Computed values

Crystal & Space group & Method & Remark & Result & experimental value \\
\hline
CsTlGe2I6 & R3 & r²SCAN+rVV10 & - & computed band gap 1.1 eV & - \\
Re3Tc & Pm-3m & LDA & - & density 19.13 g/cm³; states at Fermi level 0.92 per eV per atom & - \\
orthorhombic PaNi & Cmcm & r²SCAN & - & net moment 0.0 μB/atom & - \\
rhombohedral RbTaO$_{3}$ & R$\bar{3}$ & HSE06 & - & computed band gap 6.0 eV & - \\
orthorhombic CrO(OH) & Pmn2$_{1}$ & r²SCAN+rVV10 & - & volume 8 Å³/atom & volume 7.82 Å³/atom (diffraction) \\
beta-oxalic acid (C$_{2}$H$_{2}$O$_{4}$) & - & r²SCAN+D4, at 0 K, by one route & - & spontaneous polarisation 0.0 μC/cm² & - \\
Na3(SeO3)F & R3m & r²SCAN & without LO-TO splitting & top optical phonon 825 cm-1 & - \\
NaBF4 & Pmn21 & a learned potential, harmonic, on a structure that the potential relaxed and DFT didn't & - & lowest optical phonon at Γ (negative if imaginary) by a learned potential 66 cm⁻¹; highest phonon at Γ without the LO shift by a learned potential 1122 cm⁻¹; lowest phonon among the waves that double the cell (negative if imaginary) by a learned potential 27 cm⁻¹; most imaginary phonon (negative, or 0 if there is none) by a learned potential 0 cm⁻¹; top of the phonon spectrum by a learned potential 1224 cm⁻¹; mean phonon frequency by a learned potential 421 cm⁻¹ & - \\